First-principles data

Compound & Symmetry & Case & Functional & Remark & Result & experiment \\
\hline
BaAu & P6₃/mmc & - & HSE06 & - & lowest optical phonon at the zone centre (negative if imaginary) 44.24 cm⁻¹ & - \\
HfTaV & Imma & - & r2SCAN & - & volume 18 Å³ per atom & - \\
VTa₂Mo & P4/mmm & - & N12 & - & density of states within about 0.2 eV of the Fermi level 1.244 states/eV per atom; mean Fermi velocity 4.468 10⁵ m/s; elastic constant C11 346.7 GPa; elastic constant C12 155.9 GPa; elastic constant C13 149.1 GPa; elastic constant C33 351.6 GPa & - \\
Cu₂SnGeAs₄ & I4̄ & - & optPBE-vdW & - & calculated band gap 0.0 eV & - \\
Rh₃Zn₂Sb & P3̄m1 & [112̄0] axis strained uniaxially by +1% & r2SCAN & - & mean transverse strain -0.348 % & - \\
La₄SnPb₃O₄ & I4mm & - & HSE12s+SOC & doubtful & density of states within about 0.4 eV of the Fermi level 0.218 states/eV per atom & - \\
L21 NbNi₂Ga & - & - & HSE06 & - & volume 13 Å³ per atom & - \\
YInN2 & I-42d & - & PBEsol & - & static dielectric constant 12 & - \\
RhAl₃ & Cmcm & - & r2SCAN & - & volume 14 Å³ per atom & - \\
Tl₂At₃ & I4₁/amd & - & PBEsol & - & shear modulus (Hill average) 6.62 GPa; Young's modulus (Hill average) 18.03 GPa; elastic constant C11 42.38 GPa; elastic constant C12 16.80 GPa; elastic constant C13 10.04 GPa; elastic constant C33 38.83 GPa & - \\
RbHgScF₆ & P312 & - & HISS+SOC & - & elastic Debye temperature 193.0 K & - \\
W₄RhAl₅ & P4/m & keeping the Ru₄RhAl₅ lattice & SG4 & - & density of states within about 0.2 eV of the Fermi level 0.575 states/eV per atom & - \\
YRhAuIn & Pmmm & - & optB88-vdW & - & formation energy -0.6 eV per atom & - \\
Sc3GeTe2 & Immm & - & PET-OMAD-S (machine-learned potential) & - & volume 23 Å³ per atom & - \\
SiGe₃ & R3m & +3% equibiaxial strain in (0001) & PBEsol & without LO-TO splitting & highest zone-center phonon 379 cm⁻¹ & - \\
HfNb₂Si₂C₅ & R3m & - & HSE06 & - & formation energy 0.0 eV per atom & - \\
F & R3̄m & at 2 gigapascals & HSE06+D3 & doubtful: two programs disagree under rVV10 & change in volume -16.74 % & - \\
AgTeO & P1 & -2% biaxial strain in the (001) plane & PBEsol & - & volume 19 Å³ per atom & - \\
Hg3Te2I2 & I213 & - & rSCAN & - & volume 37 Å³ per atom & Hg3Te2I2 (C2/c): volume = 34.77 Å³/atom (diffraction) \\
Mg₂AuGaS₄ & I4̄2m & - & PET-MAD-S 1.6 (machine-learned potential) & without LO-TO splitting & highest zone-center phonon 354 cm⁻¹ & - \\
SnBi₂Te₄ & R3̄m & - & optB88-vdW & doubtful: it includes the strain energy of another functional's geometry & formation energy -0.3 eV per atom & formation enthalpy = -170.5 kJ/mol (298 K, EMF) \\
CoNi3Mn2 & P3m1 & - & r2SCAN & - & magnetic moment 1.8 μB per atom & - \\
KTlSr₂Br₆ & R3 & - & r2SCAN+rVV10 & - & calculated smallest direct gap 4.471 eV & - \\
Ca₂ZnCd₃Ga₂Al₂ & C2 & [001], [010] shear strain component = +1.5% & PBEsol & - & lowest optical phonon at the zone centre (negative if imaginary) 48.54 cm⁻¹ & - \\
Zn₃Y₆Al₂In & Immm & - & PET-OMat-S (machine-learned potential) & - & formation energy -0.4 eV per atom & - \\
wurtzite GaP & P6₃mc & +3% equibiaxial strain in (112̄0) & r2SCAN & - & volume 21 Å³ per atom & unstrained GaP (F-43m): volume = 20.24 Å³/atom (diffraction) \\
CdIn2S4 & I-42m & +1.5% shear strain between [001] and [100] & HSE06 & - & calculated band gap 2.4 eV & unstrained CdIn2S4 (Fd-3m): band gap = 2.21 eV (300 K, indirect, reflectivity) \\
Ba₂AuAs & R3̄m & - & PBEsol & - & formation energy -0.8 eV per atom & - \\
KNaPb₂Br₆ & R3 & [11̄00] axis strained uniaxially by +0.8% & LC-ωPBE & - & calculated band gap 7.9 eV & - \\
Mo₂Si & I4/mcm & - & r2SCAN+SOC & - & density of states within about 0.2 eV of the Fermi level 0.722 states/eV per atom & - \\
CrB-type CaSi & - & [100] axis strained by -3%, remaining dimensions unchanged & SevenNet-0 (machine-learned potential) & - & energy relative to the unstrained cell 5.615 meV/atom; uniaxial stress, positive in tension -2.513 GPa & - \\
MgVO₃ & Cmcm & [001] axis strained by -3%, remaining dimensions unchanged & HSE06 & - & calculated band gap 4.1 eV & - \\